Calculated properties

Crystal & Symmetry & Method & Result & measured \\
\hline
chalcopyrite CaGeN$_2$ & - & DFT (r2SCAN) & maximum thickness-mode coupling k_t² for longitudinal bulk acoustic waves 9.5 %; maximum longitudinal piezoelectric strain coefficient 46.2 pC/N; maximum longitudinal piezoelectric constant e$_{33}$ 1.72 C/m2; maximum effective transverse piezoelectric coefficient e$_{31}$,f 4.24 C/m2; piezoelectric voltage coefficient g$_{33}$ along the direction of its maximum 180.0 mV m/N; highest thin-film figure of merit for energy harvesting (e31,f²/ε) 96.4 GPa & - \\
WAl$_4$ & Cm & DFT (r2SCAN) & width of the spectral range with hyperbolic behavior 0.00 eV; chroma √(a*² + b*²) 1; perceptual lightness L* 77; redness (a*) 0.00; b* (yellowness/blueness) -1; lowest principal plasma energy 1.34 eV & - \\
MoSiC$_2$ & R3m & hybrid DFT (HSE06) & calculated electronic band gap 0.54 eV & - \\
Ru2SiS4 & Fd-3m & DFT (r2SCAN) & ΔE$_f$ -0.41 eV per atom & - \\
CaLaC$_4$ & P4/mmm & DFT (r2SCAN) & average volume per atom 16.6 Å³ per atom & - \\
defect chalcopyrite HgIn$_2$Te$_4$ & - & r2SCAN+rVV10 & crystallographic density D$_x$ 6.35 g/cm3; energy above the convex hull of competing phases -16 meV atom⁻¹; cohesive energy of the solid 2.67 eV per atom & density = 6.3 g/cm³ (defect chalcopyrite, structure assignment uncertain) \\
ScZr$_3$CN$_3$ & Pm$\bar{3}$m & DFT (r2SCAN) & net spin moment 0.00 μB/atom & - \\
CrVON & Pmm2 & hybrid DFT (HSE06) & calculated electronic band gap 0.30 eV & - \\
Na$_2$Zn$_{17}$ & R$\bar{3}$m & DFT (r2SCAN) & middle principal plasma frequency normalised by the highest 1; solar absorption efficiency of a flat surface 20 %; visible light transmittance of a film 10 nm thick 15 %; −ε$_1$/ε$_2$ at 633 nm 0.98; reflectance (633 nm) 77 %; reflectance difference between polarizations at 633 nm 4 points & - \\
GeBrF & Pna2$_1$ & DFT (r2SCAN) & static k value 21.6 & - \\
SiSe2 & I-4 & hybrid DFT (HSE06) & ΔE$_f$ -0.52 eV per atom & SiSe2 (Ibam): formation enthalpy = -180 kJ/mol (298 K, thermochemical tables) \\
SrC$_2$ & Cmce & HSE06+D3 & net spin moment 0.00 μB/atom & - \\